{"formula": "NaMgHg2F8", "sg": "C2/m", "xc": "r²SCAN", "theoretical band gap [eV]": 0.00}
{"formula": "Pb2InNpO8", "sg": "Cmmm", "xc": "r²SCAN", "theoretical band gap [eV]": 0.00}
{"formula": "C6H4PbS2", "sg": "P2_1/c", "xc": "HSE06", "theoretical band gap [eV]": 1.84}
{"formula": "LiSrPuSe3", "sg": "P2_1/m", "xc": "HSE06", "theoretical band gap [eV]": 1.64}
{"formula": "NaAcW2O8", "sg": "I-4", "xc": "HSE06", "theoretical band gap [eV]": 5.94}
{"formula": "SrGeO3", "sg": "R-3", "xc": "r²SCAN", "theoretical band gap [eV]": 4.26, "observed": "SrGeO3 (cubic perovskite, Pm-3m): band gap 2.7 eV"}
{"formula": "Ba4AgGaS6", "sg": "P2_1/c", "xc": "r2SCAN+rVV10", "theoretical band gap [eV]": 2.25}
{"formula": "TlTiSbO6", "sg": "P312", "xc": "HSE06", "theoretical band gap [eV]": 2.98}
{"formula": "NaCe3Se4", "sg": "Pm-3m", "xc": "HSE06", "theoretical band gap [eV]": 0.00}
{"formula": "Ba4Pt2In3", "sg": "C2/m", "xc": "r²SCAN", "theoretical band gap [eV]": 0.00}
{"formula": "K2GeTeS2", "sg": "C2/m", "xc": "r2SCAN+rVV10", "theoretical band gap [eV]": 1.57}
{"formula": "Rb2NiNp3O12", "sg": "C2/m", "xc": "r2SCAN+U", "theoretical band gap [eV]": 1.45}
{"formula": "K2SnTeO6", "sg": "R3", "xc": "HSE06", "theoretical band gap [eV]": 4.39}
{"formula": "cubic ye'elimite (Ca4Al6O12(SO4))", "sg": "I-43m", "xc": "HSE06", "theoretical band gap [eV]": 5.83}
{"formula": "NiPd2Te6", "sg": "C2/m", "xc": "r2SCAN+rVV10", "theoretical band gap [eV]": 0.00}
{"formula": "ScRhInAl4", "sg": "P4/mmm", "xc": "r²SCAN", "theoretical band gap [eV]": 0.00}